DFT results

formula; symmetry; system; method; remark; result; lab value
cubic PtFe; No. 221; using the CoFe cell parameters; LDA; -; net spin moment 0.99 Bohr magnetons per atom; unstrained PtFe (P4/mmm): net moment 1.7 μB/atom
rhombohedral MgZnO2; No. 160; -; PET-OMAD-S (machine-learned potential); -; softest optical mode frequency at q = 0 (negative if unstable) 115.1 cm^-1; -
tetragonal Sr2RuNbO6; No. 123; -; GGA-PBE; -; "lattice parameter a 4.032 angstrom; lattice constant c 7.976 angstrom; mass per unit volume 5.958 g cm⁻³; mean NN distance 2.137 angstrom; minimum distance from Ru to its nearest neighbors 2.016 angstrom; first-shell Ru bond distance (max.) 2.032 angstrom"; -
Li2N3; C2/m; -; SCAN; doubtful: it includes the strain energy of another functional's geometry; enthalpy of formation 0.26 eV/atom; -
LiFeSnO4; I-4m2; -; GGA-PBE; -; enthalpy of formation -1.56 eV/atom; -
Cs3AgO; P63/mmc; -3% biaxial strain in the (10-10) plane; MACE-MPA-0+D3(BJ) (machine-learned potential); -; "E(ε) − E(0) 6.388 meV/atom; average in-plane stress (tensile positive) -0.919 GPa"; -
Nb2Se5; Pbam; -; r²SCAN; -; V/N 30.3 A^3/atom; -
GeSb2Te4; -; sheet; revPBE+SOC; -; computed electronic band gap 0.57 eV; -
monoclinic Mg2CdZnO4; No. 6; -; GGA-PBE; -; hole conductivity effective mass (directional harmonic mean) 0.856 m0; -
B4 MgO; -; -; r2SCAN+D4; -; "softest optical mode frequency at q = 0 (negative if unstable) 198.9 cm^-1; mean high-frequency relative permittivity 2.817; polarization-averaged long-wavelength refractive index 1.678; double refraction (ne − no) 0.026"; "MgO (Fm-3m): refractive index 1.7366 (at 589 nm, isotropic); MgO (cubic, Fm-3m): electronic permittivity 2.964"
orthorhombic NbHfO4; No. 65; -; LAK; doubtful: it includes the strain energy of another functional's geometry; enthalpy of formation -3.26 eV/atom; -
orthorhombic BaPb; No. 63; -; GGA-PBEsol; -; "lattice parameter a 5.297 angstrom; cell length b 12.68 angstrom; lattice constant c 4.799 angstrom; mass per unit volume 7.101 g cm⁻³; mean NN distance 3.375 angstrom"; a = 5.29, b = 12.6, c = 4.78 Å (on the paper's own axes)
rhombohedral Hf2ZrTiN4; No. 160; -; SevenNet-0 (machine-learned potential); -; softest optical mode frequency at q = 0 (negative if unstable) 80.88 cm^-1; -
hexagonal LaBr3; -; -; GGA-PBE; -; "lattice parameter a 8.142 angstrom; lattice constant c 4.503 angstrom; mass per unit volume 4.865 g cm⁻³; mean NN distance 3.105 angstrom"; a = 7.971, c = 4.522 Å, density 5.057 g/cm³ (298 K)
rhombohedral Pb6PAs3; No. 166; +1% equibiaxial strain in (0001); GGA-PBE; doubtful: the k-mesh, or the interpolation on it, may be too coarse; total DOS at the Fermi energy 0.164 states/eV per atom; -
rhombohedral In3Al2As5; No. 160; -1% equibiaxial strain in (0001); r²SCAN; -; strain perpendicular to the (0001) plane 0.557 %; -
Si-I; -; -; GGA-PBE; -; V/N 20.7 A^3/atom; volume 20.02 Å³/atom (diffraction)
wurtzite InAs; P63mc; +1% biaxial strain in the (0001) plane, other dimensions held; GGA-PBEsol; -; "E(ε) − E(0) 1.880 meV/atom; average in-plane stress (tensile positive) 1.310 GPa"; -
3R-MoS2; R3m; -1% biaxial strain in the (0001) plane; r²SCAN; -; hole conductivity effective mass (directional harmonic mean) 0.695 m0; unstrained MoS2 (2H, P63/mmc): hole mass 0.8 m_e (in the basal plane, 20 K, ARPES)
orthorhombic InAl7N8; No. 65; -; LDA; -; computed smallest valence-to-conduction band gap at the same k-point 3.700 eV; -
orthorhombic K2SnBr3I3; No. 42; -; r²SCAN; -; electron band mass 0.30 m0; -
diamond-cubic Ge; -; -; LDA; -; V/N 21.9 A^3/atom; volume 22.63 Å³/atom (298 K, diffraction)
rhombohedral KBe2BO3F2; No. 155; P = 5 GPa; HSE06@PBE; -; computed electronic band gap 9.26 eV; KBe2BO3F2 (R32) at ambient pressure: optical gap 8.43 eV (UV absorption edge)
tetragonal Ba2MnNiO6; No. 123; +0.5% strain applied along the [110] axis; GGA-PBE; -; "lattice parameter a 3.938 angstrom; lattice constant c 8.039 angstrom; mass per unit volume 6.450 g cm⁻³; mean NN distance 2.112 angstrom; minimum distance from O to its nearest neighbors 1.904 angstrom; first-shell O bond distance (max.) 1.969 angstrom"; -